DFT results

hybrid DFT (HSE06) gives L12 PtCu3 ((110)-plane biaxial strain: -2%) a cell volume per atom of 12.6 Å^3/atom.
DFT (r2SCAN) predicts that Ni3Si4 [C2/m, #12] ((010)-plane biaxial strain: +2.4%) has a cell volume per atom of 12.8 Å^3/atom.
hybrid DFT (HSE06) predicts that CsRbZnFeH6 [P3m1, #156] has a cell volume per atom of 15.0 Å^3/atom.
PET-OMat-S (machine-learned potential) predicts that BaBe2MgB2O6F2 [P-3, #147] has a cell volume per atom of 10.5 Å^3/atom.
DFT (PBEsol) predicts that In3Al3P2As4 [P3m1, #156] ((0001)-plane biaxial strain: +1.5%) has a cell volume per atom of 25.1 Å^3/atom.
DFT (r2SCAN) gives TiCr2 [Fd-3m] (-2.4% uniaxial strain along [111]) a cell volume per atom of 13.0 Å^3/atom. Experiment gives unstrained TiCr2 (P63/mmc) a volume of 14.05 Å³/atom (diffraction).
DFT (r2SCAN) predicts that Hf3Pd4Si4 [Immm, #71] has a cell volume per atom of 15.9 Å^3/atom.
DFT (r2SCAN) gives CdSn5Te6 [C2/m, #12] a cell volume per atom of 31.6 Å^3/atom.